DFT results

Compound & Space group & System & Method & Remark & Volume [Å³/atom] & observed \\
\hline
orthorhombic Na3LiSe4 & #38 & - & r2SCAN meta-GGA & - & 28.2 & - \\
trigonal Hg3Zn5S5Se3 & #156 & (0001) in-plane biaxial strain of -1% & MACE-MPA-0 (machine-learned potential) & - & 23.6 & - \\
Cs4ZnCdSb2H2 & Pm & +0.5% uniaxial strain along [001] & DFT (PBEsol) & - & 36.0 & - \\
tetragonal ScAuCd & #123 & - & optB88-vdW & - & 19.8 & - \\
tetragonal Pt5Pd & #123 & - & HISS & - & 15.0 & - \\
rhombohedral MgCd3S2Se2 & #160 & - & DFT (PBEsol) & - & 25.9 & - \\
tetragonal In3PAs2 & #119 & - & DFT-LDA & - & 26.3 & - \\
monoclinic KRbCd2Co2Cl12 & #5 & - & r2SCAN meta-GGA & - & 27.8 & - \\
rhombohedral Bi3SbTe6 & #160 & - & GFN1-xTB (tight binding) & - & 30.3 & - \\
monoclinic BiAs3Se6 & #11 & (001) in-plane biaxial strain of -0.75% & DFT (PBEsol) & - & 24.4 & - \\
Cd3S2Se & P63mc & - & r2SCAN meta-GGA & - & 26.6 & - \\
rhombohedral Ge2SiC & #160 & - & HSE06 hybrid DFT & - & 16.1 & - \\
monoclinic Hf5Fe & #12 & - & SevenNet-l3i5 (machine-learned potential) & - & 20.3 & - \\
tetragonal EuAgAl3 & #107 & - & PET-OMat-S (machine-learned potential) & - & 21.2 & - \\
orthorhombic H4Hg2N2BrCl & #25 & (001) in-plane biaxial strain of +1.2% & DFT (PBEsol) & - & 15.7 & - \\
trigonal Fe7InAl4 & #164 & - & HSE06 hybrid DFT & - & 13.7 & - \\
tetragonal GdSc2ZnN & #123 & - & HISS & - & 18.8 & - \\
tetragonal YScTa2O8 & #82 & - & DFT (PBEsol) & - & 11.4 & - \\
CsCu2P & I41/amd & - & MACE-MPA-0 (machine-learned potential) & - & 30.8 & - \\
Sr2Nb2O7 & Cmc21 & -3% biaxial strain in the (001) plane & PET-OMAD-S (machine-learned potential) & - & 13.3 & unstrained Sr2Nb2O7 (Cmc21): volume = 13.58 Å³/atom (diffraction) \\
orthorhombic Ni3GeS4 & #38 & - & DFT (PBEsol) & - & 16.3 & - \\
As2S2Se & R3m & -1% biaxial strain in the (0001) plane & SevenNet-0+D3(BJ) (machine-learned potential) & - & 20.9 & - \\
infinite-layer LaNiO2 & - & uniaxial strain ∥ [001]: +2.4% & optPBE-vdW & doubtful & 13.5 & - \\
HfSi2O6 & C222 & - & DFT (PBEsol) & - & 17.2 & - \\